Crystal & Space group & Case & Theory & Remark & Result & experimental value \\
\hline
InScN2 & P3m1 & -1.2% [0001] uniaxial strain & r²SCAN & - & lattice constant a 3.608 Å; lattice constant c 15.75 Å; density 5.269 g/cm³; mean distance to the nearest neighbour 2.122 Å; shortest distance from N to its first shell of neighbours 2.077 Å; longest distance from N to its first shell of neighbours 2.228 Å & - \\
alpha-stannous pyrophosphate & P21/c & - & r²SCAN & - & volume 15 Å³ per atom & Sn2P2O7 (P-1): volume = 15.01 Å³/atom (93 K, diffraction) \\
BaAt2 & P-3m1 & - & LDA & - & electron effective mass 0.24 electron masses & - \\
1T-niobium diselenide & - & - & PBEsol+DMFT & - & largest lasting moment of a d shell in the paramagnet 0.168 μB; largest instantaneous moment of a d shell 1.707 μB; mass enhancement of the quasiparticles 1.121 & - \\
GaYO3 & Pm-3m & - & MACE-MPA-0 (machine-learned potential) & - & volume 11 Å³ per atom & - \\
molybdenum diarsenide & C2/m & ε_biax = -2% in the (010) plane & r²SCAN & - & density of states within about 0.2 eV of the Fermi level 0.350 states/eV per atom; energy relative to the unstrained cell 15.36 meV/atom; mean in-plane stress, positive in tension -7.238 GPa & - \\
Ni7Si & Fm-3m & +1.2% [111] uniaxial strain & r²SCAN & - & magnetic moment 0.4 μB per atom & - \\
Ge2BiSbTe6 & Cm & - & rev-vdW-DF2 & doubtful: it includes the strain energy of another functional's geometry & formation energy -0.1 eV per atom & - \\
BeCdHgS3 & Cm & - & r²SCAN & - & formation energy -0.7 eV per atom & - \\
Bi2ZnS4 & P-3m1 & - & HSE06+D3 & - & volume 27 Å³ per atom & - \\
Ni10HgAu & C2/m & +2.25% shear strain between [010] and [100] & HSE12s & doubtful: the cells may be in different spin or electronic states, so their differences needn't come from the stated change & magnetic moment 0.7 μB per atom & - \\
Ag3K2CsC6 & C2/m & - & GW (G0W0@HSE06) & - & calculated band gap 4.7 eV & - \\
Zn4MnSe4Te & I-4 & - & PBEsol0 & - & calculated band gap 2.7 eV & - \\
BeTl2PbTe4 & Fmm2 & - & PBEsol & - & formation energy -0.1 eV per atom & - \\
C8H18N2Te4 & C2/m & - & HSE06+D3(BJ) & without LO-TO splitting & highest zone-center phonon 3132 cm⁻¹ & - \\
CdYbLi & P-6m2 & - & r²SCAN & - & volume 25 Å³ per atom & - \\